compound	space group	case	theory	remark	computed electronic band gap [eV]	expt.
MnPt	Pmma	-	r2SCAN meta-GGA	-	0.0	MnPt (P4/mmm): band gap = 0 eV (metallic, no gap)
CdCl6CsIn	P312	-	GW (G₀W₀@r²SCAN)	-	6.4	-
Pb2SnTe4Zn	P4/mmm	at 0.5 GPa	HSE06 hybrid DFT	-	0.0	-
scheelite-type O4SiZr	-	at 16 GPa	HSE06 hybrid DFT	-	6.3	O4SiZr (I41/amd) at ambient pressure: band gap = 7.1 eV (estimate from synchrotron-excited luminescence spectra)
PtS4Se2Ti2	Cm	-	HSE06+D3(BJ)	-	1.0	-
Cr3Te4	R-3	on the lattice of Mo3Te4	HISS	-	0.0	-
AsCr2Te6	P-31m	on the lattice of Cr2SbTe6	HSE06 hybrid DFT	-	0.0	-
COTe	R3m	-	HSE06+D3	-	4.0	-
Mo2ReS8Sn	Pm	-	HSEsol	-	0.0	-
Hf7N4Ta	P3m1	-	DFT-LDA	-	0.0	-
V2FeIr9	P4/mmm	-	HSE06 hybrid DFT	not the ground state	0.0	-
GaIn5P4Sb2	Pmm2	+1.6% biaxial strain in the (010) plane	r2SCAN meta-GGA	-	0.0	-